DFT results

| Formula | Space group | Case | Theory | Remark | Calculated min. direct gap [eV] | experiment |
|---|---|---|---|---|---|---|
| AlB3N4 | P-6m2 | - | HSE06@PBE | - | 3.971 | - |
| ordered Mg0.75Cd0.125Zn0.125O | P4/mmm, No. 123 | (001) biaxial strain, ε_∥ = +1.5%, ε_⊥ = 0 | HSE06@PBE | - | 4.235 | - |
| LuO8ScTa2 | P2, No. 3 | - | DFT-PBE | - | 4.102 | - |
| Ga3Se2S | - | sheet, -1.5% biaxial strain in its plane | HSE06@PBE | - | 3.199 | - |
| AlAs2Ga5P4 | Cm, No. 8 | biaxial ε_∥ = -3%, (100) plane | DFT-PBEsol | - | 1.261 | - |
| AlGe2S5Sb | - | free-standing 2D crystal, +1.6% equibiaxial in-plane strain | RPBE | - | 0.784 | - |
| ordered W0.5Mo0.5S2 | P-6m2, No. 187 | - | r2SCAN+rVV10 | - | 1.584 | W0.5Mo0.5S2 (alloy, P63/mmc): smallest direct gap = 1.86 eV (300 K, A exciton transition energy, exciton binding not added) |
| W2MoO9 | Cmmm | at 5 GPa | DFT-PBE | - | 1.058 | - |
| HfO6SnSr2 | I4/m, No. 87 | - | DFT-PBE | - | 4.292 | - |
| galaxite (Al2MnO4) | - | biaxial ε_∥ = -2.4%, (001) plane | mBJ | - | 3.976 | - |
| AlInGa2O6 | P-3m1 | -1% biaxial strain in the (0001) plane | DFT-PBE | - | 2.373 | - |
| BGa2InN4 | P3m1, No. 156 | - | DFT-PBE | - | 0.892 | - |
| AlCdInO4 | Imma, No. 74 | biaxial ε_∥ = +3%, (001) plane | HSE06@PBE | - | 2.657 | - |
| CsSi | I41/acd, No. 142 | biaxial ε_∥ = +0.75%, (100) plane | DFT-PBEsol | - | 1.102 | - |
| anti-CdCl2-type Cs2O | - | biaxial ε_∥ = -3.6%, (0001) plane | HSE06@PBE | - | 3.011 | unstrained Cs2O (R-3m): smallest direct gap = 2.2 eV (powder, 4.2 K, optical absorption) |
| ordered Sn0.25Si0.75O2 | P2/m, No. 10 | - | PBE0@PBE | - | 5.834 | - |
| ClTl | Fm-3m, No. 225 | - | DFT-PBE | - | 2.547 | ClTl (Pm-3m): smallest direct gap = 3.42 eV |
| GeO4Zr | I-4m2, No. 119 | - | LDA (VWN) | - | 3.301 | - |
| ordered RbBr0.5I0.5 | P4/mmm, No. 123 | - | hybrid DFT (HSE06) | - | 5.021 | - |
| Br4Cs6O | R-3c, No. 167 | fixed Cs6OCl4 cell | HSE06@PBE | - | 3.322 | - |
| CdF2 | P42/mnm | +1.2% biaxial strain in the (001) plane | PBE0@PBE | - | 5.658 | unstrained CdF2 (Fm-3m): smallest direct gap = 8.7 eV |
| HfO3TeZr | Pmm2, No. 25 | - | DFT-PBEsol | - | 1.412 | - |
| ordered Zn0.5Cd0.5Ga2O4 | F-43m, No. 216 | biaxial ε_∥ = -1.5%, (001) plane | PBE+D3(BJ) | - | 2.154 | - |
| AsAuO2 | R-3m, No. 166 | - | DFT-PBE | - | 1.661 | - |
| AlBP2 | R3m, No. 160 | - | PBE+D3(BJ) | - | 1.496 | - |
| As2OSr4 | I4/mmm, No. 139 | - | DFT-PBE | - | 1.286 | - |
| ScNbO4 | P-4m2 | - | DFT-PBE | - | 2.215 | ScNbO4 (P2/c): optical gap = 4.8 eV (from a fit with excitons, not a Tauc plot, at room temperature, by diffuse reflectance, on a powder) |
| theta-Al2O3 | - | biaxial ε_∥ = -0.8%, (001) plane | HSE06@PBE | - | 6.891 | unstrained Al2O3 (hR10, R-3c): band gap = 8.7 eV (ceramic, >99% purity) |
| NaNbO3 | Pm-3m | - | GW (G₀W₀@PBE) | - | 3.471 | NaNbO3 (Pbcm): smallest direct gap = 4.45 eV (295 K, spectroscopic ellipsometry) |
| ordered Cd0.5Hg0.5Se | R3m, No. 160 | biaxial ε_∥ = -3%, (0001) plane | DFT (r2SCAN) | doubtful: the gap is so narrow that the bands may be crossed or inverted | 0.022 | - |
| ordered Ge0.5Si0.5S2 | P-4m2, No. 115 | - | HSEsol | - | 2.704 | - |
| ordered InP0.25As0.75 | R3m, No. 160 | uniaxially strained by -2.4% along [11-20] | DFT (r2SCAN) | - | 0.173 | - |